| formula | symmetry | system | functional | volume [Å³/atom] | experimental value |
|---|---|---|---|---|---|
| SrTiO$_{3}$ | P6$_{3}$/mmc | under biaxial strain of +3.6% in the (0001) plane | CHGNet 0.3.0 (machine-learned potential) | 13 | unstrained SrTiO3 (Pm-3m): volume = 11.91 Å³/atom (diffraction) |